Computed values

Experimentally, unstrained ZnS (F-43m) has a highest zone-centre phonon of 277.5 cm⁻¹ (16 K, Raman scattering). We ran GGA-PBE on sphalerite (zinc sulfide) (uniaxial strain ε = +1.6% along [001]) (remark: without LO-TO splitting) and found that its top zone-centre optical mode is 259 cm⁻¹. We ran PET-OMat-S (machine-learned potential) on orthorhombic Sb₂S (space group Cmce, orthorhombic) (P = 6 GPa) (remark: doubtful: it relaxed to a cell whose proportions differ from the given one's by over 8%) and found that its average volume per atom is 23.5 Å³/atom. We ran PBE+D3(BJ) on orthorhombic ReMoW₂S₈ (space group Pmm2, orthorhombic) and found that its d_max from S to its first coordination shell is 2.436 Å. When a freestanding sheet of BiSbTe₃ is calculated with PBE+D3(BJ), the EA is 4.30 eV. We ran Stillinger-Weber (force field) on tetragonal HgCdSe₂ (space group P4̄m2, tetragonal) (using the CdHgS₂ cell parameters) and found that its min. optical phonon freq. at Γ (imag. as negative) is 84.17 cm⁻¹. We ran rev-vdW-DF2 on rhombohedral ZnSnO₂ (space group R3̄m, rhombohedral) and found that its lattice parameter along the a axis is 3.505 Å, its c is 34.83 Å, its ρ_calc is 5.811 g/cm³ and its nearest-neighbor distance averaged over all atoms is 2.108 Å. When rhombohedral In₂CS (space group R3m, rhombohedral) is calculated with SevenNet-0 (machine-learned potential), the min. optical phonon freq. at Γ (imag. as negative) is 65.35 cm⁻¹. We ran GGA-PBE on orthorhombic Li₅PS₄Cl₂ (space group Amm2, orthorhombic) and found that its average electron effective mass is 1.25 mₑ. When orthorhombic NbZrN₂ (space group Imma, orthorhombic) is calculated with GGA-PBEsol, the average volume per atom is 11.1 Å³/atom. When trigonal Ge₃Si₃N₈ (space group P3, trigonal) (+1% biaxial strain parallel to (112̄0)) is calculated with PET-OMAD-S (machine-learned potential), the average volume per atom is 11.6 Å³/atom. When orthorhombic CuCa₂ (space group Pnma, orthorhombic) (uniaxial strain ε = +2.4% along [100]) is calculated with GGA-PBEsol, the d_max from Ca to its first coordination shell is 3.407 Å. We ran GGA-PBE on rhombohedral ZrSi₂N₄ (space group R3m, rhombohedral) (using the GeSi₂N₄ cell parameters) and found that its calculated minimum direct band gap is 2.201 eV. We ran MACE-MPA-0 (machine-learned potential) on hexagonal Zn₄KSbO₃ (space group P6̄m2, hexagonal) and found that its min. optical phonon freq. at Γ (imag. as negative) is 39.00 cm⁻¹. When Rb2Pd3Se4 (space group Fddd) is calculated with r²SCAN, the average volume per atom is 27.4 Å³/atom. When unstrained SnMn3 (P63/mmc) is measured, the ordered moment is 3 μB (for Mn, by neutron diffraction). We ran GGA-PBEsol on hexagonal SnMn₃ (space group P6₃/mmc, hexagonal) (+1.6% biaxial strain parallel to (0001)) and found that its maximum local spin moment is 1.624 μ_B, its E_strained − E_unstrained is 7.132 meV per atom and its mean in-plane stress (negative in compression) is 5.066 GPa. We ran GGA-PBEsol on rhombohedral GaBP₂ (space group R3m, rhombohedral) and found that its min. optical phonon freq. at Γ (imag. as negative) is 123.7 cm⁻¹. We ran GGA-PBE on monoclinic Sn₃Si₅ (space group C2/c, monoclinic) (using the Ge₃Si₅ cell parameters) (remark: doubtful: the gap is so narrow that the bands may be inverted) and found that its average electron effective mass is 0.23 mₑ. We ran SevenNet-0 (machine-learned potential) on akimotoite (magnesium metasilicate) (space group R3̄, rhombohedral) and found that its relative total energy (Pbcn phase taken as zero) is 117.1 meV per atom. When MgZr2O5 (space group Cmcm) (-0.75% biaxial strain in the (001) plane) is calculated with MACE-MPA-0 (machine-learned potential), the E_strained − E_unstrained is 1.404 meV per atom and the mean in-plane stress (negative in compression) is -2.166 GPa. When monoclinic scandium aluminate (space group Cm, monoclinic) is calculated with GGA-PBE, the formation enthalpy is -3.16 eV atom⁻¹. When monoclinic titanium orthosilicate (space group Cc, monoclinic) is calculated with GGA-PBE (remark: doubtful), the harmonic mean of the directional hole effective masses is 3.528 mₑ. When monoclinic TaSi₅Ge₆ (space group C2, monoclinic) is calculated with GGA-PBEsol, the average Ta-site bond length (4 nearest neighbors) is 2.517 Å. When hexagonal Ni₃Mn₃AsP₂ (space group P6̄, hexagonal) (+2.4% biaxial strain parallel to (0001)) is calculated with SevenNet-0 (machine-learned potential), the E_strained − E_unstrained is 8.954 meV per atom and the mean in-plane stress (negative in compression) is 4.656 GPa. We ran GGA-PBE on tetragonal Al₂CuRh (space group P4/mmm, tetragonal) and found that its min. optical phonon freq. at Γ (imag. as negative) is 125.4 cm⁻¹. We ran CHGNet 0.3.0 (machine-learned potential) on trigonal ZnCaO₂ (space group P3m1, trigonal) (P = 0.5 GPa) and found that its incompressibility is 96 GPa. We ran HSE on cubic SnZrSr₂O₆ (space group Fm3̄m, cubic) and found that its calculated energy gap is 5.86 eV. We ran PBE+D3(BJ) on β-titanium tribromide (space group P6₃/mcm, hexagonal) (+3.6% biaxial strain in (0001), no Poisson relaxation) and found that its maximum local spin moment is 0.212 μ_B, its E_strained − E_unstrained is 4.806 meV per atom and its mean in-plane stress (negative in compression) is 0.758 GPa. We ran PET-OMat-S (machine-learned potential) on tetragonal SnInAg₂ (space group P4/mmm, tetragonal) and found that its formation enthalpy is 0.03 eV atom⁻¹. When tetragonal AlCd₄Sr₅ (space group P4/mmm, tetragonal) is calculated with SevenNet-l3i5 (machine-learned potential), the C44 is 16.43 GPa. When trigonal Ga₃InY₂N₆ (space group P31m, trigonal) is calculated with PET-OMat-S (machine-learned potential), the average volume per atom is 14.7 Å³/atom. We ran r²SCAN on monoclinic Nb₂Sr₃S₇ (space group C2/m, monoclinic) (P = 2 GPa) and found that its average volume per atom is 23.1 Å³/atom. When NaCl-type hafnium carbide is calculated with GGA-PBEsol, the average volume per atom is 12.2 Å³/atom.